Calculated properties

Al3 As1 Sb2 (space group I-4m2), -3% axial strain in the [001] direction by DFT-PBEsol -> ΔE vs. the undeformed cell 4.180 meV/atom, axial stress under uniaxial loading (tensile positive) -1.569 GPa
K2YBiS4 (space group P2/m), +2.25% uniaxial strain along [100], other dimensions held by DFT-r2SCAN -> ΔE vs. the undeformed cell 3.802 meV/atom, axial stress under uniaxial loading (tensile positive) 2.002 GPa
MgZn3Se2STe (space group Pm) by rMS-RPBEl -> E_form -0.7 eV per atom
Fe1 In1 La2 O6 (space group R-3) by DFT (LDA) (remark: not the ground state; doubtful) -> electron effective mass 3.82 m_0
As1 N4 O4 Sb3 (space group P1) by r2SCAN+D4 -> theoretical energy band gap 1.9 eV
Bi1 P1 Sc2 (space group P63/mmc), +1.5% (11-20) biaxial strain, out-of-plane dimension fixed by DFT-r2SCAN (remark: without LO-TO splitting) -> ω_max(Γ) 288 cm⁻¹
Ge2 Mg2 P3 Sb1 (space group C2) by PET-OMat-S+D3(BJ) (machine-learned potential) (remark: without LO-TO splitting) -> ω_max(Γ) 378 cm⁻¹
Au3Si (space group Pmm2) by mBEEF -> theoretical energy band gap 0.0 eV
Al1 Ga2 In2 Sb5 (space group R3m) by PET-OMat-S (machine-learned potential) -> G_VRH 21.93 GPa, aggregate Young's modulus Y (VRH) 55.95 GPa, elastic constant C11 74.36 GPa, elastic constant C12 27.41 GPa, elastic constant C13 22.39 GPa, elastic constant C33 80.58 GPa
antiperovskite Mg3NBi by GAM -> incompressibility 64 GPa
Cu2 Ge1 Zr1 (space group Fm-3m) by RPA@r2SCAN -> E_form -0.1 eV per atom
lithium gallium selenide (space group I-42d) by HISS+SOC -> elastic constant C33 61.02 GPa, elastic constant C44 31.85 GPa, ω_max(Γ) of the simulation cell 345.0 cm⁻¹, Voigt-Reuss-Hill Poisson ratio ν_VRH 0.287, speed of sound (longitudinal, polycrystalline) 4.078 km s⁻¹, vt (polycrystal) 2.229 km s⁻¹
Ca1 Ge1 O8 Si1 Sr3 (space group C2) by MACE-MPA-0 (machine-learned potential) -> E_form -2.9 eV per atom
Br1 Cl2 Ga1 (space group C2/m) by r2SCAN+D3(BJ) (remark: without LO-TO splitting) -> ω_max(Γ) 432 cm⁻¹
Ca1 In1 P1 (space group P3m1) by BLYP+D3 -> theoretical minimum direct energy gap 0.921 eV
Al1 Hg2 Li1 Se4 (space group I-4), (110)-plane biaxial strain: +1% by DFT-HSE06 -> theoretical minimum direct energy gap 1.752 eV
Ge1 Ir1 Ti1 (space group P-6m2), +0.75% axial strain in the [0001] direction by rVV10 -> theoretical energy band gap 0.0 eV; vs lab value: unstrained Ge1 Ir1 Ti1 (Pnma): band gap = 0 eV (a metal, no gap)
F6 H1 Pb1 Tl1 (space group P1) by SevenNet-0 (machine-learned potential) -> G_VRH 8.07 GPa, aggregate Young's modulus Y (VRH) 20.90 GPa, Voigt-Reuss-Hill Poisson ratio ν_VRH 0.295, speed of sound (longitudinal, polycrystalline) 2.244 km s⁻¹, vt (polycrystal) 1.209 km s⁻¹, ΘD (elastic) 154.4 K
Al3InNP3 (space group Cm) by DFT-HSE06 (remark: doubtful: it includes the strain energy of another functional's geometry) -> E_mix (ref. In4NP3 and Al4NP3, both Cm) -35.91 meV/atom
Bi1 Nb1 O6 Pb2 (space group C2/m) by DFT-r2SCAN -> E_form -1.8 eV per atom
F6 In2 Mg1 Zn1 (space group Fm-3m) by evGW0@r2SCAN -> theoretical minimum direct energy gap 5.048 eV
Mg1 Pt2 Ta1 (space group P4/mmm) by DFT-PBEsol (remark: without LO-TO splitting) -> ω_max(Γ) 293 cm⁻¹
Al1 Cu4 (space group Cmmm) by DFT-HSE06 -> E_form 0.1 eV per atom
Al1 Si3 Sr2 (space group P-6m2) by DFT-r2SCAN -> e-ph resistivity at room temperature (I ∥ ab) 35.47 uOhm cm, phonon contribution to the c-axis resistivity at room temperature 128.9 uOhm cm, e-ph coupling constant 0.921, electron mean free path (EMFP) at room temperature 3.837 nm
Hg4 S3 Te1 (space group P-43m) by Stillinger-Weber (force field) -> incompressibility 60 GPa
Hg3 Mg1 S4 (space group P3m1) by MACE-MPA-0 (machine-learned potential) -> minimum optical phonon frequency ω_min at the Γ point (imaginary modes negative) 22.16 cm⁻¹
Ba2 La4 O7 S1 (space group R3m), (0001)-plane biaxial strain: +1.5% by GAM -> ΔE vs. the undeformed cell 3.298 meV/atom, mean in-plane normal stress in the tension-positive convention 1.969 GPa
Au1 Mg1 Rb1 S2 (space group Cmme) by rSCAN (remark: doubtful: it includes the strain energy of another functional's geometry) -> E_form -1.2 eV per atom
Pb3 S2 Se4 Sn3 (space group C2), (010)-plane biaxial strain: +1% by PET-OMat-S (machine-learned potential) -> minimum optical phonon frequency ω_min at the Γ point (imaginary modes negative) -41.48 cm⁻¹
Br6 K3 Lu1 (space group R3) by DFT-HSE06 -> theoretical energy band gap 5.8 eV
Al1 Co1 Sb1 (space group F-43m) by DFT-r2SCAN -> E_form -0.2 eV per atom
Al2 Ga1 P1 Sb2 (space group P3m1), (0001)-plane biaxial strain: +3.6% by DFT-r2SCAN -> lattice parameter a 4.361 angstrom, unit cell dimension c 10.14 angstrom, ρ_calc 3.960 g cm⁻³, average nearest-neighbour interatomic distance 2.554 angstrom, minimum first-shell distance around Al 2.362 angstrom, longest Al bond length in the first coordination shell 2.676 angstrom